Simulation summary

The (110) surface of In in Im-3m (8.1 Å film) was studied in DFT-PBE, where its surface energy equals 0.29 J/m². Measurements on In (I4/mmm) find a mean surface energy of 0.6 J/m². Within PBEsol+SOC, a two-dimensional structure of SnHfO3 is found to have an electron affinity of 2.11 eV. MoSeTe in P21/m was studied in PBE+D3(BJ), where its density of states within about 0.4 eV of the Fermi level equals 0.357 states/eV per atom. Within DFT-PBE, a (11-20)-oriented surface of Ag2In in R-3m (film 7.8 angstroms in thickness) is found to have a work function of 4.07 eV. Neutral interstitial Si (Si_i) in beta-tin silicon in I41/amd (periodic cell with 32 atoms) was studied in DFT-PBE, where its density of states within about 0.4 eV of the Fermi level equals 0.367 states/eV per atom. GeHfSiO6 in P2 was studied in DFT-PBE (remark: doubtful), where its hole mass (harmonic mean over directions) equals 2.671 m_e. Within rSCAN, a (110)-oriented surface of chalcopyrite zinc tin arsenide (film 6.2 angstroms in thickness) (remark: doubtful: it includes the strain energy of another functional's geometry) is found to have a surface energy of 0.70 J/m². Within DFT-PBE, a two-dimensional structure of germanium carbide is found to have a lattice constant a of 3.255 Å, a mean distance to the nearest neighbour of 1.879 Å, a height between the outermost atoms of 0.000 Å and a mean distance from Ge to its 3 nearest neighbours of 1.879 Å. A (100)-oriented surface of Co2HfSi2 in I4/mmm (film 7.4 angstroms in thickness) was studied in MACE-MPA-0 (machine-learned potential), where its surface energy equals 2.41 J/m². A (100)-oriented surface of SrAuSi3 in I4mm (film 8.8 angstroms in thickness) was studied in DFT-r2SCAN, where its work function equals 3.73 eV. Ba2ZrTiO6 in P4/mmm was studied in SevenNet-0 (machine-learned potential), where its volume equals 14.3 Å³ per atom. Within DFT-PBE, a (0001)-oriented surface of D019 NbCo3 (film 8.3 angstroms in thickness) is found to have a surface energy of 2.64 J/m². Within DFT-PBEsol, a (010)-oriented surface of ordered Hf0.5Ti0.5Ge in P21/m (film 11.4 angstroms in thickness) is found to have a work function of 3.78 eV. Within DFT-PBEsol, 1T'-tantalum ditelluride is found to have a volume of 25.3 Å³ per atom. When it is measured, the volume is 26.32 Å³/atom (diffraction). Within DFT-PBEsol, the (110) surface of NiAg2Al5 in Pmm2 (9.3 Å film) is found to have a work function of 4.27 eV. Within DFT-r2SCAN, a neutral Sn vacancy (V_Sn) in cubic barium tin oxide in Pm-3m (35-atom supercell, referenced to the pure elements) (remark: doubtful: it includes the strain energy of another functional's geometry) is found to have a defect formation energy of 11.68 eV. Within DFT-PBE, CrMo3FeCoB4 in Pm is found to have a density of states within about 0.4 eV of the Fermi level of 0.718 states/eV per atom, a spin polarisation near the Fermi level of -3.77 %, a largest spin moment on one atom of 1.785 μB and an energy of mixing from Mo4FeCoB4 and Cr4FeCoB4 in the P4/m structure of 14.73 meV/atom. Within PET-MAD-S 1.6 (machine-learned potential), Y4P2Se3 in P-43m is found to have a shear modulus (Hill average) of 5.97 GPa, a Young's modulus (Hill average) of 17.18 GPa, an elastic constant C11 of 78.09 GPa, an elastic constant C12 of 32.39 GPa, an elastic constant C44 of 1.27 GPa and a Poisson's ratio (Hill average) of 0.440. A (010)-oriented surface of ZrRuSi2 in Pmc21 (film 21.2 angstroms in thickness) was studied in DFT-r2SCAN, where its work function equals 3.00 eV. Within DFT-PBE, the (001) surface of MgO in Pm-3n (3.8 Å film) is found to have a surface energy of 2.28 J/m². When MgO (Fm-3m) is measured, the surface energy is 1.2 J/m² ((001) face, extrapolated to 0 K). A two-dimensional structure of niobium oxide diiodide in C2 (2 monolayers) was studied in DFT (LDA), where its ionization potential equals 5.43 eV. Within vdW-DF, W substituting for Zr in HfZrCN in P3m1 (25% W) is found to have a density of states within about 0.4 eV of the Fermi level of 0.264 states/eV per atom. The (11-20) surface of MgHgZnS3 in P3m1 (6.0 Å film) was studied in HSE06@PBE, where its calculated band gap equals 2.99 eV. A (010)-oriented surface of MgSn2O3 in P21/m (film 6.0 angstroms in thickness) was studied in DFT-PBE, where its mean distance to the nearest neighbour equals 2.065 Å, its distance between the film's outermost nuclei equals 4.152 Å and its shortest distance between two atoms equals 1.957 Å.